Calculated properties

When GeSi2C3 (I-4m2) (same cell size and shape as PbSi2C3) is calculated with GGA-PBE, the calculated band gap is 1.44 eV. We ran GGA-PBEsol on LaRh3 (R-3m) and found that its calculated band gap is 0.00 eV. Experiment gives LaRh3 (phase not stated) a band gap of 0 eV (a metal, no gap). When InAlPAs (Pm) (+3% [010] uniaxial strain, lateral dimensions fixed) is calculated with rev-vdW-DF2, the calculated band gap is 0.79 eV. When NaLiS2 (P6_3/mmc) ((0001) biaxial strain, ε_∥ = +2.25%, ε_⊥ = 0) is calculated with LDA, the calculated band gap is 0.89 eV. We ran optB88-vdW on C15 ZrFe2 and found that its calculated band gap is 0.00 eV. When orthorhombic NiGe (Pnma) (+1% biaxial strain in the (001) plane) is calculated with GGA-PBE, the calculated band gap is 0.00 eV. When an ultrathin sheet of Nb2CS2 (uniaxially strained by +2% along a shortest lattice vector) is calculated with GGA-PBEsol, the calculated band gap is 0.00 eV. We ran GGA-PBEsol on AgCuO (Cmme) and found that its calculated band gap is 0.21 eV. We ran vdW-DF-cx on Hf3Nb3C4 (P3m1) (under 16 GPa pressure) and found that its calculated band gap is 0.00 eV. We ran GGA-PBE on ScBAs2 (Cm) (+1.5% biaxial strain in the (001) plane) and found that its calculated band gap is 0.00 eV. We ran GGA-PBEsol on Ba3Pb2 (P4_32_12) (same cell size and shape as Ba3Sn2) and found that its calculated band gap is 0.47 eV. We ran HSE06@PBE on delafossite AgInO2 and found that its calculated band gap is 1.54 eV. When AgInO2 (R-3m) is measured, the optical gap is 2.1 eV (from a Tauc plot, at an unstated temperature, by diffuse reflectance, on a powder).